Simulation summary

Within PBEsol, Zr₄Cr₃N₇ (C2/m, monoclinic) (under uniaxial strain of -2% in the [100] direction) is found to have a theoretical E_gap of 0.0 eV.
In experiments on unstrained BaSnO3 (cubic perovskite, Pm-3m), the band gap is 2.99 eV (single crystal, 300 K, optical absorption). cubic BaSnO3 (Pm-3m) (-0.5% uniaxial strain along [111]) was studied in PBE+SOC, where its theoretical E_gap equals 0.9 eV.
Experimentally, MgZnO2 (alloy, P63mc) has a band gap of 4.5 eV (film). MgZnO2 (R-3m) was studied in HSE06@PBE, where its theoretical E_gap equals 4.5 eV.
Sc₂InN₃ (P-3m1, trigonal) was studied in SCAN, where its theoretical E_gap equals 1.5 eV.